First-principles data

Li$_2$CuSb (F$\bar{4}$3m), under biaxial strain of -1% in the (001) plane by revPBE (remark: without LO-TO splitting) => highest zone-center phonon 347 cm-1
Pb$_2$SbVO$_6$ (Pmm2), +1% uniaxial deformation along [010] by PBEsol => lattice constant a 4.039 Å, lattice constant b 8.061 Å, lattice constant c 4.074 Å, density 8.552 g/cm³, mean distance to the nearest neighbour 2.041 Å, shortest distance from O to its first shell of neighbours 1.767 Å
ScInO$_3$ (I4/mcm) by LDA => calculated band gap 1.43 eV
Ag$_2$CoSnO$_4$ (C2/m), ferromagnetically ordered by LDA => largest spin moment on one atom 2.592 μB
In$_6$P$_5$As (P3m1) by GFN1-xTB (tight binding) => bulk modulus 65 GPa
NiAs-type NiTe by r²SCAN => volume 18.3 Å³/atom [experiment: volume 18.15 Å³/atom (diffraction)]
AgO (P42/mmc) by r²SCAN => volume 14.5 Å³/atom [experiment: AgO (C2/c): volume 13.31 Å³/atom (diffraction)]
K2TaNbO6 (Fm-3m) by r²SCAN => density 5.828 g/cm³, lattice constant a 7.993 Å
CaMnO3 (Pm-3m), at 2.5 GPa by PBEsol => calculated band gap 0.54 eV [experiment: CaMnO3 (Pnma) at ambient pressure: band gap 1.55 eV (onset of optical conductivity)]
CdZn$_2$S$_3$ (P6$_3$mc) by PBEsol => volume 20.9 Å³/atom
YAlO3 (R-3c) by PBEsol => lowest optical phonon at the zone centre (negative if imaginary) 12.13 cm⁻¹, mean electronic relative permittivity 4.278, long-wavelength refractive index (mean over directions) 2.068, birefringence (extraordinary less ordinary index) -0.046 [experiment: YAlO3 (Pnma): refractive index 1.97 (mean index), size of the birefringence 0.017 (single crystal, at 589 nm); YAlO3 (orthorhombic distorted perovskite (Pbnm), Pnma): electronic permittivity 3.677 (single crystal, along a, 300 K, spectroscopic ellipsometry)]
ordered Cd$_{0.5}$Zn$_{0.5}$O (P3m1), under biaxial strain of -2% in the (0001) plane by PBEsol => volume 13.6 Å³/atom
RbAuO$_2$ (Cmcm) by revPBE => volume 24.7 Å³/atom [experiment: volume 20.89 Å³/atom (diffraction)]
Li$_2$SbNbS$_6$ (R3) by SevenNet-l3i5 (machine-learned potential) (remark: without LO-TO splitting) => highest zone-center phonon 368 cm-1
Cs2Al2SO3 (R-3m), +1.5% biaxial strain in the (0001) plane, other dimensions held by PBE => mean distance to the nearest neighbour 2.281 Å, shortest distance from S to its first shell of neighbours 2.384 Å, longest distance from S to its first shell of neighbours 2.384 Å
NaLaTiTaO$_6$ (F$\bar{4}$3m) by PBEsol => formation energy -3.03 eV/atom
C54 TiSi$_2$, +2% uniaxial deformation along [001] by PET-OMat-S (machine-learned potential) => volume 14.3 Å³/atom [experiment: unstrained TiSi2 (Fddd): volume 14.14 Å³/atom (diffraction)]
NaVGe$_3$O$_8$ (P$\bar{1}$) by PBE+U => formation energy -2.17 eV/atom
ordered Si$_{0.5}$Ge$_{0.5}$ (P6$_3$/mmc) by optB86b-vdW => formation energy 0.38 eV/atom
B2 NiAl (Pm-3m), -1.5% biaxial strain in the (111) plane by PBE => lattice constant a 2.871 Å, density 6.016 g/cm³, mean distance to the nearest neighbour 2.473 Å, shortest distance from Ni to its first shell of neighbours 2.473 Å, longest distance from Ni to its first shell of neighbours 2.524 Å, strain normal to the (111) plane 0.775 % [experiment: unstrained NiAl (B2, Pm-3m): a = 2.882 Å; unstrained NiAl (Pm-3m): density 5.86 g/cm³]
Pb$_2$SnTiO$_6$ (I4/m) by MACE-MPA-0 (machine-learned potential) => formation energy -1.99 eV/atom
PbI$_2$, ultrathin sheet by PBE => lowest optical phonon at the zone centre (negative if imaginary) 53.10 cm⁻¹
rutile NiF2 (P42/mnm) by WC => largest spin moment on one atom 1.629 μB [experiment: ordered moment 2 μB (tetragonal, for Ni, 23 K)]
BiTaCl$_8$ (P2) by PET-OMat-S+D3(BJ) (machine-learned potential) => volume 29.2 Å³/atom
Pb$_2$Sn$_4$SSe$_5$ (Cm) by GLLB-SC => electron effective mass 0.20 m_e
Pb$_2$BiTaO$_6$ (Pmm2) by r2SCAN+rVV10 (remark: doubtful) => hole mass (harmonic mean over directions) 1.367 m_e
CrTiNbN$_3$ (P3m1) by PET-OMat-S (machine-learned potential) => formation energy -1.06 eV/atom
body-centered cubic Rb by AM05 => volume 91.6 Å³/atom [experiment: volume 88.37 Å³/atom (77 K, diffraction)]
RbLiTa$_2$O$_6$ (R32) by HSE06 => calculated smallest direct gap 3.682 eV
Dy$_2$NiGa$_{12}$ (P4/nbm) by PBE => lattice constant a 6.005 Å, lattice constant c 15.40 Å
SnPbSeTe (P2$_1$/m), (100)-plane biaxial strain: +2.4%, cell clamped out of plane by PBEsol => mean distance to the nearest neighbour 3.034 Å, shortest distance from Te to its first shell of neighbours 3.078 Å, longest distance from Te to its first shell of neighbours 3.380 Å
BeCl2 (P-3m1) by PET-OMAD-S+D3(BJ) (machine-learned potential) => volume 16.6 Å³/atom [experiment: BeCl2 (Ibam): volume 22.58 Å³/atom (diffraction)]